Calculated properties

rSCAN predicts that a 2D sheet of In4Br3Cl has a conduction band minimum below the vacuum level of 2.56 eV. PBEsol gives the (10-10) surface of CdZn2Se3 (space group P63mc, No. 186) (film 3.5 angstroms in thickness) a conduction band minimum below the vacuum level of 3.64 eV. PBE+D3(BJ) predicts that a 2D sheet of 14H-CdI2 (number of layers: 3) has a conduction band minimum below the vacuum level of 3.92 eV. WC gives the (11-20) surface of BAlNP (space group R3m, No. 160) (film 7.9 angstroms in thickness) a conduction band minimum below the vacuum level of 4.26 eV. r2SCAN predicts that the (0001) surface of Sc2O3 (space group R-3c, No. 167) (film 4.8 angstroms in thickness) has a conduction band minimum below the vacuum level of 1.10 eV. r2SCAN predicts that the (100) surface of HfTiO4 (space group C2/m, No. 12) (film 10.0 angstroms in thickness) has a conduction band minimum below the vacuum level of 3.90 eV. When TiO2 (rutile, P42/mnm) is measured, the electron affinity is 4 eV. WC gives the (100) surface of rutile (TiO2) (film 13.9 angstroms in thickness) a conduction band minimum below the vacuum level of 5.35 eV. HSE06@PBE predicts that the (001) surface of orthorhombic ZnSb (space group Pbca) (12.3 Å film) has a conduction band minimum below the vacuum level of 4.16 eV. HSE06 gives the (001) surface of SnGeO4 (space group P-421m, No. 113) (film 6.1 angstroms in thickness) a conduction band minimum below the vacuum level of 6.17 eV. PBE+D4 gives the (11-20) surface of HgCdSe2 (space group P3m1, No. 156) (film 4.4 angstroms in thickness) a conduction band minimum below the vacuum level of 3.78 eV. PBE+D4 gives the (110) surface of CsCl-type RbBr (space group Pm-3m, No. 221) (film 8.6 angstroms in thickness) a conduction band minimum below the vacuum level of 1.52 eV. In experiments on SrO (Fm-3m), the electron affinity is 1 eV. LDA predicts that the (110) surface of rock-salt SrO (space group Fm-3m) (7.2 Å film) has a conduction band minimum below the vacuum level of 1.59 eV. AM05 predicts that a neutral S antisite on the Mo site in a sheet of MoS2 (supercell of 36 atoms) has a conduction band minimum below the vacuum level of 4.89 eV. PBE+rVV10L predicts that the (001) surface of MgZr2O5 (space group Cmcm) (10.4 Å film) has a conduction band minimum below the vacuum level of 1.68 eV. Experimentally, ZnSe (F-43m) has an electron affinity of 4.09 eV (300 K). PBEsol gives the (10-10) surface of wurtzite ZnSe (space group P63mc, No. 186) (film 13.8 angstroms in thickness) a conduction band minimum below the vacuum level of 4.05 eV. LDA gives the (100) surface of InI (space group Cmcm, No. 63) (film 4.7 angstroms in thickness) a conduction band minimum below the vacuum level of 3.68 eV. PBEsol+D3 predicts that a (110)-oriented film of Si2N2O (thickness of about 14 Å, with substitution of the outermost N by As) has a conduction band minimum below the vacuum level of 4.54 eV. As measured, WS2 (R3m) has an electron affinity of 3.62 eV (film, 1 layer, inverse photoemission with UPS). PBE gives a sheet of WS2 (space group P63/mmc) (1 layer) a conduction band minimum below the vacuum level of 3.60 eV. optB88-vdW gives the (11-20) surface of B4 MgSe (film 6.3 angstroms in thickness) a conduction band minimum below the vacuum level of 3.25 eV. RPBE predicts that the (010) surface of Sc4AlInN6 (space group Cmmm, No. 65) (film 6.7 angstroms in thickness) has a conduction band minimum below the vacuum level of 2.50 eV. PBE predicts that the (100) surface of Ge6Si (space group C2/m, No. 12) (hydrogen-terminated film, 16.3 Å thick) has a conduction band minimum below the vacuum level of 3.89 eV. HSE06@PBE gives a 2D sheet of WMoS2Se2 (space group Cm, No. 8) (1-layer) a conduction band minimum below the vacuum level of 3.36 eV. LDA predicts that the (100) surface of In2GaP3 (space group I-4m2, No. 119) (film 4.0 angstroms in thickness) has a conduction band minimum below the vacuum level of 4.11 eV. PBEsol gives the (010) surface of Sn2SiGe3 (space group Cm) (8.4 Å film, hydrogen-capped) a conduction band minimum below the vacuum level of 3.54 eV. PBEsol+D3(BJ) predicts that the (11-20) surface of ZnSiN2 (space group P3m1, No. 156) (film 4.6 angstroms in thickness) has a conduction band minimum below the vacuum level of 4.48 eV. PBEsol gives the (11-20) surface of LaY2LuO6 (space group P3m1) (3.7 Å film) a conduction band minimum below the vacuum level of 1.71 eV. RPBE predicts that a (10-10)-oriented film of CdSe (slab thickness of about 15 Å) has a conduction band minimum below the vacuum level of 4.38 eV. HSEsol gives a 2D sheet of SnSSe (space group P3m1, No. 156) (number of layers: 2) a conduction band minimum below the vacuum level of 5.09 eV. HSE06@PBE predicts that a 2D sheet of W2Se3Te (space group C2/m, No. 12) (1-layer) (remark: doubtful) has a conduction band minimum below the vacuum level of 2.96 eV. r2SCAN predicts that the (010) surface of SnSi5 (space group Imm2, No. 44) (hydrogen-terminated film, 5.9 Å thick) has a conduction band minimum below the vacuum level of 3.12 eV. PBE predicts that a 2D sheet of 1T-HfSe2 (space group P-3m1, No. 164) (number of layers: 2) has a conduction band minimum below the vacuum level of 5.08 eV. PBE predicts that a 2D sheet of CrCl3 has a conduction band minimum below the vacuum level of 4.55 eV.